CaIr4B4 (space group P42/n); DFT (PBE); cell volume per atom 13 Å³/atom
BaHgO₂ (space group Pnnm); r2SCANh; cell volume per atom 21 Å³/atom [observed: BaHgO2 (P6322): volume 20.59 Å³/atom (diffraction)]
KSr₂SbI₂ (space group P-3m1); DFT (r2SCAN); cell volume per atom 41 Å³/atom
Y4CoC2O (space group P63/mmc), no spin; DFT (r2SCAN); cell volume per atom 17 Å³/atom
CsMoF₄ (space group P1); DFT (r2SCAN); cell volume per atom 21 Å³/atom
Cs3SbS2F4 (space group P3m1); r2SCAN+rVV10; cell volume per atom 27 Å³/atom
KSrCoH₆ (space group F-43m); DFT (PBE); cell volume per atom 12 Å³/atom
Hf₆PtAl₂ (space group P-62m); DFT (r2SCAN); cell volume per atom 20 Å³/atom
Cs₃TeI (space group Pnma); DFT (PBE); cell volume per atom 60 Å³/atom
LaMnGeF (space group P4/nmm); r2SCAN+rVV10; cell volume per atom 18 Å³/atom
Gd₄Pt₃Sb₂ (space group Amm2); DFT (PBE); cell volume per atom 25 Å³/atom
Sc₂PdPt₂ (space group Ama2); DFT (r2SCAN); cell volume per atom 17 Å³/atom
Rb₂K₂RuO₄ (space group C2/m); DFT (r2SCAN); cell volume per atom 20 Å³/atom
Nb₂RuIr (space group I4/mmm); DFT (PBE); cell volume per atom 16 Å³/atom
KLaTiTcO₆ (space group P1); DFT (r2SCAN); cell volume per atom 12 Å³/atom
yttrium trifluoride (space group Cmcm); DFT (PBE); cell volume per atom 12 Å³/atom [observed: YF3 (Pnma): volume 11.96 Å³/atom (diffraction)]
RbNaO₂ (space group Pmmn); DFT (r2SCAN); cell volume per atom 16 Å³/atom
Na₃Si₅B₃O₁₆ (space group P6₃); DFT (r2SCAN); cell volume per atom 11 Å³/atom
Li₂TiS₃ (space group C2/m); DFT (r2SCAN); cell volume per atom 16 Å³/atom
Li₂BaSi₂N₄ (space group P2/m); hybrid DFT (HSE06); cell volume per atom 14 Å³/atom
VWNF₅ (space group P4cc); r2SCAN+rVV10; cell volume per atom 15 Å³/atom
TlPb₂F₅ (space group I4/mcm); DFT (r2SCAN); cell volume per atom 19 Å³/atom
PbBi₂S₄ (space group R-3m); DFT (r2SCAN); cell volume per atom 27 Å³/atom [observed: PbBi2S4 (Pnma): volume 25.03 Å³/atom (diffraction)]
lanthanum oxytelluride (space group I4/mmm); DFT (PBE); cell volume per atom 23 Å³/atom [observed: volume 22.13 Å³/atom (diffraction)]
CsCoF₄ (space group P4/nmm); r2SCAN+U; cell volume per atom 16 Å³/atom [observed: CsCoF4 (I-4c2): volume 16.57 Å³/atom (diffraction)]
CsSmCdSe3 (space group Cmcm); DFT (r2SCAN); cell volume per atom 33 Å³/atom [observed: volume 31.66 Å³/atom (153 K, diffraction)]
BaAlO(BO3) (space group P3); DFT (r2SCAN); cell volume per atom 14 Å³/atom
stannous bromide (space group Pnma); r2SCAN+rVV10; cell volume per atom 34 Å³/atom
OH₃F (space group R3m); DFT (PBE); cell volume per atom 9 Å³/atom [observed: OH3F (Pnma): volume 8.03 Å³/atom (diffraction)]
Ag₂BaO₄ (space group I4₁/a); DFT (PBE); cell volume per atom 16 Å³/atom
Cr₅O₈ (space group P-1); DFT (r2SCAN); cell volume per atom 10 Å³/atom
Li₂BeGeO₄ (space group Pc); DFT (r2SCAN); cell volume per atom 9 Å³/atom